* ordered Hf₀.₂₅Zr₀.₇₅Ge in Cm: rev-vdW-DF2 N(E) within ~0.4 eV of EF 0.376 states/eV per atom
* InAl2P2Sb in Cm, +2.4% uniaxial strain along [100]: r2SCAN (remark: without LO-TO splitting) highest Γ-point phonon frequency 419 cm^-1
* W₂B in I4/mcm, biaxially strained by +1.5% in the (110) plane: r2SCAN N(E) within ~0.2 eV of EF 0.524 states/eV per atom, total energy per atom referenced to zero strain 10.34 meV per atom, average in-plane stress (tensile positive) 9.010 GPa
* Sn₈AuAg in C222, biaxially strained by +2% in the (100) plane: HSE06 average in-plane stress (tensile positive) 1.578 GPa
* Sc2GaN3 in P-3m1, +1% biaxial strain in the (0001) plane, other dimensions held: TASK calculated band gap Eg 1.64 eV
* rutile TiO₂, at 2.5 gigapascals: PET-OMat-S (machine-learned potential) atomic volume 10.6 Å^3/atom; vs experiment: TiO2 (P42/mnm) at ambient pressure: volume = 10.41 Å³/atom (diffraction)
* GaMnV in I4mm: HSE06 calculated band gap Eg 0.00 eV
* Ti2WC2Si in P-6m2: PBEsol softest optical mode frequency at q = 0 (negative if unstable) 70.68 cm^-1, ρph(300 K) in the ab plane 38.08 μΩ cm, phonon-limited resistivity along the c axis at 300 K 60.37 μΩ cm, electron-phonon mass enhancement parameter λ 0.830, mean free path of electrons at 300 K 4.146 nm